Calculated properties

Task: estimate the PBEsol result for monoclinic Al3GaN2P2 [Pm, no. 6].
Answer: volume 14.9 Å³/atom

Task: estimate the evGW0@r2SCAN result for tetragonal AlSb [P42/mnm, no. 136] (with the lattice vectors of GaSb).
Answer: calculated smallest direct gap 1.801 eV
In the lab, unstrained AlSb (zincblende, F-43m) shows a smallest direct gap of 2.22 eV (298 K, electroreflectance).

Task: estimate the PBEsol result for Cs2MoBr6 [Fm-3m].
Answer: density of states within about 0.2 eV of the Fermi level 0.654 states/eV per atom, spin polarisation near the Fermi level 100 % and largest spin moment on one atom 1.637 μB

Q: What does SOGGA give for Li2HgPbTe4 [I-42m]?
A: The volume is 32.1 Å³/atom.

Q: What does PBEsol give for Mn4Pd3Cu [P4/mmm] (remark: not the ground state)?
A: The formation energy is 0.02 eV/atom.

Q: What does HSE06 give for monoclinic HgCdSTe [Cm, no. 8]?
A: The formation energy is -0.44 eV/atom.

Q: What does HSE06 give for rock-salt InN (uniaxial strain ε = +1.5% along [110])?
A: The volume is 12.6 Å³/atom.
As measured, unstrained InN (P63mc) has a volume of 15.39 Å³/atom (diffraction).

Task: estimate the r2SCAN result for ZrTe [P-6m2] (+0.8% biaxial strain in the (10-10) plane).
Answer: lattice constant c 3.900 Å, density 7.430 g/cm³, mean distance to the nearest neighbour 2.932 Å, shortest distance from Te to its first shell of neighbours 2.932 Å, longest distance from Te to its first shell of neighbours 2.940 Å and strain normal to the (10-10) plane -0.828 %
When unstrained ZrTe (P-6m2) is measured, a = 3.764, c = 3.86 Å (295 K, powder X-ray diffraction).

Task: estimate the HSE06 result for LaAuZn [P-6m2] (remark: without LO-TO splitting).
Answer: highest zone-center phonon 159 cm-1

Task: estimate the RS-DDH result for BaNiZnBr6 [P312].
Answer: calculated band gap 4.14 eV

Task: estimate the optB86b-vdW result for orthorhombic Cu2SrO3 [Pmmn, no. 59] (uniaxial ε_[001] = -1.5%, ε⊥ = 0).
Answer: density of states within about 0.4 eV of the Fermi level 0.302 states/eV per atom

Task: estimate the PET-MAD-S 1.6 (machine-learned potential) result for Ta3Ru [Pm-3n].
Answer: formation energy -0.22 eV/atom